First-principles data

Calculations on Sn4Ge2Se3Te3 [P2/m] (under an applied pressure of 1 GPa) with r²SCAN yield a volume of 27.3 Å3/atom.
With WC, we obtain for Aurivillius-phase barium bismuth niobate (remark: doubtful: it includes the strain energy of another functional's geometry) an enthalpy of formation of -2.32 eV/atom.
With GGA-PBEsol, we obtain for eta-AuSn4 [Ccce] (+3% strain along [010], no Poisson relaxation) a mean density of states in a window of roughly ±0.2 eV centred on EF of 0.451 states/eV per atom and a stress along the uniaxial loading direction (positive for tension) of 2.273 GPa.
With GGA-PBEsol, we obtain for HfRhIn5 [P4/mmm] a minimum optical phonon frequency ω_min at the Γ point (imaginary modes negative) of 71.60 cm-1.
Calculations on RhCo3Ni2 [Amm2] (+2.4% biaxial strain in the (001) plane) with MACE-MPA-0 (machine-learned potential) yield a volume of 11.9 Å3/atom.
With vdW-DF, we obtain for In5N4P [R3m] a mean density of states in a window of roughly ±0.2 eV centred on EF of 0.067 states/eV per atom.
With GGA-PBEsol, we obtain for Cu5AuAg2In6Sn2 [Fmm2] ((010)-plane biaxial strain: -1.2%) a ⟨σ∥⟩ (tension positive) of -1.474 GPa.
With PET-MAD-S 1.6 (machine-learned potential), we obtain for CuGa2AsSe2 [I-4m2] a K0 of 63 GPa.
With DD-r²SCANH, we obtain for Ga4Al4TeSe7 [P3m1] ((0001)-plane biaxial strain: +1.5%) a calculated bandgap of 1.84 eV.
Calculations on Ga3AlN3Sb [Pm] with GGA-PBEsol yield a mean density of states in a window of roughly ±0.2 eV centred on EF of 0.189 states/eV per atom.
With r²SCAN, we obtain for Ta7Cu6 [R-3m] ((0001)-plane biaxial strain: +1.5%) a perpendicular strain ε⊥ along the (0001) normal of -1.089 %.
With GGA-PBEsol, we obtain for Cd3Ag2Zn2P4 [P-3m1] an enthalpy of formation of 0.09 eV/atom.
Calculations on Pb2Si7C [R3m] with PET-OMat-S (machine-learned potential) yield an enthalpy of formation of 0.39 eV/atom.
With HSE, we obtain for BaNi3Si [P4/nmm] a volume of 17.0 Å3/atom.
With CHGNet 0.3.0 (machine-learned potential), we obtain for Ti2Co3Ni2Al3 [P4mm] (+4.5% uniaxial strain along [100]) a strain energy of 3.766 meV/atom and a stress along the uniaxial loading direction (positive for tension) of 2.327 GPa.
With r²SCAN, we obtain for tungsten mononitride [P6_3mc] ((0001)-plane biaxial strain: -0.8%) a volume of 10.1 Å3/atom. In experiments on unstrained WN (P-6m2), the volume is 10.23 Å³/atom (diffraction).
Calculations on In5Ga3Se7S [P3m1] (+2.4% biaxial strain in (0001), no Poisson relaxation) with r²SCAN+D3(BJ) yield a calculated bandgap of 0.57 eV.
With mTASK, we obtain for PbPdPt2O6 [Cmmm] a calculated bandgap of 0.00 eV.
With GGA-PBEsol, we obtain for iron antimonate [I4_1md] ((001)-plane biaxial strain: -2.4%) a volume of 10.7 Å3/atom.
With LAK, we obtain for SnMo3S6Te2 [P3m1] a mean density of states in a window of roughly ±0.4 eV centred on EF of 0.099 states/eV per atom.
Calculations on wurtzite ZnSe [P63mc] (-1.5% uniaxial strain along [1-100]) with PET-MAD-S 1.6+D3(BJ) (machine-learned potential) yield a strain energy of 1.225 meV/atom and a stress along the uniaxial loading direction (positive for tension) of -1.178 GPa.
With SevenNet-l3i5 (machine-learned potential), we obtain for AgCuFe2O4 [P-6m2] a G_Hill of 39.63 GPa, an E_Hill of 108.2 GPa, a second-order elastic constant C11 of 176.8 GPa, a second-order elastic constant C12 of 83.66 GPa, a second-order elastic constant C13 of 94.31 GPa and a second-order elastic constant C33 of 372.7 GPa.
With PET-OMat-S (machine-learned potential), we obtain for BiNbO4 [Cmc21] (+1% uniaxial strain along [010]) a volume of 14.8 Å3/atom. In the lab, unstrained BiNbO4 (P-1) shows a volume of 13.55 Å³/atom (diffraction).
With GGA-PBEsol, we obtain for ScTiN [P-6m2] (under an applied pressure of 10 GPa) (remark: doubtful: the average over energy may be far from the value at the Fermi level itself, and can even change the other way) a mean density of states in a window of roughly ±0.2 eV centred on EF of 0.424 states/eV per atom.
Calculations on HSbSe2 [C2/m] with r²SCAN+D3(BJ) yield a reciprocal of the direction-averaged inverse hole effective mass of 0.734 m₀ and a median of the energy distribution of optical transitions of 3.720 eV.
With MACE-MPA-0 (machine-learned potential), we obtain for Sc2Ag [I4/mmm] (remark: without LO-TO splitting) a top zone-centre optical mode of 166 cm-1.
Calculations on Cr2Co3 [I4/mmm] with SevenNet-l3i5 (machine-learned potential) (remark: without LO-TO splitting) yield a top zone-centre optical mode of 297 cm-1.
Calculations on cubic ReO3 [Pm-3m] with r²SCAN yield a crystal density of 7.286 g cm⁻³, a nearest-neighbor distance averaged over all atoms of 1.883 angstrom, a unit-cell edge length a of 3.765 angstrom and a ⟨d⟩ from the Re site to its 6 NNs of 1.883 angstrom. In the lab, it shows a density of 7.424 g/cm³ (cubic, 293 K, X-ray density) and a = 3.75 Å (cubic ReO3 type, approximate value).
Calculations on Li2HgSiS3Se [Cm] (Cm order with 50% unlike pairs) with HSE yield a crystal density of 3.982 g cm⁻³, a nearest-neighbor distance averaged over all atoms of 2.272 angstrom, a unit-cell edge length a of 10.67 angstrom, a lattice constant b of 8.082 angstrom, a c-axis lattice parameter of 8.078 angstrom and an angle between the a and c axes of the conventional cell of 90.68 deg.
Calculations on beta-tridymite silica [P6_3/mmc] with non-SCC DFTB (tight binding) yield a volume of 16.2 Å3/atom. Measurements on it find a volume of 15.23 Å³/atom (diffraction).
With HSE, we obtain for MgAu4P2 [P4_2/mnm] a mean density of states in a window of roughly ±0.4 eV centred on EF of 0.105 states/eV per atom.
Calculations on IAtCl2 [P-1] with rVV10 yield a calculated minimum direct band gap of 0.351 eV.